Compound & Space group & System & Method & Remark & Result & measured \\
\hline
IrSbP & P2_1/c & - & DFT (PBEsol) & - & bulk modulus 169 GPa & - \\
CdHgTe2 & I-42d & Pb_Cd defect, on 1 of 8 sublattice sites & r2SCAN meta-GGA & - & lattice constant a 6.643 Å; lattice constant c 13.12 Å; mean distance from the doped site to its 4 nearest neighbours 3.088 Å; change in volume per atom 2.136 % & - \\
NiCo2Te4 & I4_1/amd & - & DFT-LDA & - & density of states within about 0.4 eV of the Fermi level 0.460 states/eV per atom & - \\
NbVMo2B4 & Amm2 & Ga_B defect (site 1 of 3), on 1 of 12 sublattice sites & r2SCAN+SOC & doubtful: it includes the strain energy of another functional's geometry & substitution energy 2.94 eV & - \\
Na4NpO5 & I4/m & N_O defect (6-fold site), on 1 of 15 sublattice sites & DFT (PBEsol) & - & net spin moment of the cell 2 μB; largest spin moment on one atom 0.874 μB & - \\
TiTa2Ru5Al2 & P4/mmm & (101) surface plane, film thickness 12.1 Å & r2SCAN meta-GGA & - & density of states within about 0.2 eV of the Fermi level 0.481 states/eV per atom & - \\
La3In2Ga2 & C2/m & (010) surface plane, film thickness 8.3 Å & optB88-vdW & - & density of states within about 0.2 eV of the Fermi level 0.994 states/eV per atom & - \\
NiWO4 & P2/c & Al substituting for W, 12.5% Al & HSE06 hybrid DFT & not the ground state & computed widest gap near the Fermi level 1.479 eV; computed gap between filled and empty levels 0.129 eV; net spin moment of the cell 13 μB; largest spin moment on one atom 1.696 μB & undoped NiWO4 (monoclinic wolframite, P2/c): band gap 3.0 eV (powder, 300 K, optical absorption) \\
CsRbScAgF6 & R3 & - & BEEF-vdW & doubtful: the cell and its end members may not have kept one structure & energy of mixing from Rb2ScAgF6 and Cs2ScAgF6 in the R-3 structure 2.729 meV/atom & - \\
La3Sn4Bi & I4/mcm & neutral V_Bi defect, 32-atom host supercell, chemical potentials taken from the elemental phases & PET-OMat-S (machine-learned potential) & - & defect formation energy 1.69 eV & - \\
Cr2CoB2 & P4/mbm & (101) surface, 9.1 Å film & HISS & doubtful: it includes the strain energy of another functional's geometry & surface energy 2.80 J/m2 & - \\
Hg2GeSiP4 & I-4 & - & DFT-LDA & - & hole mass (harmonic mean over directions) 0.162 m_e; shear modulus (Hill average) 43.74 GPa; Young's modulus (Hill average) 112.7 GPa; elastic constant C11 129.7 GPa; elastic constant C12 71.12 GPa; elastic constant C13 70.02 GPa & - \\